Within HSE06, alpha-MoO3 (Pnma) (remark: it relaxed far from the starting structure) is found to have a theoretical E<sub>g</sub>^dir of 4.47 eV. As measured, MoO3 (orthorhombic alpha-MoO3, Pnma) has a smallest direct gap of 3.2 eV (nanostructure, diffuse reflectance spectroscopy).
In1 Nd4 S9 Sb1 (P43212) (at the r²SCAN equilibrium geometry) was studied in CAM-B3LYP (remark: 4f levels left out), where its theoretical E<sub>g</sub>^dir equals 5.90 eV.
Within PBE0, bixbyite scandium oxide is found to have a theoretical E<sub>g</sub>^dir of 6.47 eV. In experiments on Sc2O3 (Ia-3), the band gap is 6.0 eV (approximate).
Within PBE0, TbScO3 (Pnma) (remark: 4f levels left out) is found to have a theoretical E<sub>g</sub>^dir of 7.13 eV. As measured, TbScO3 (Pnma) has an optical gap of 5.61 eV (extrapolated as a direct edge, at an unstated temperature, by spectroscopic ellipsometry, on a film).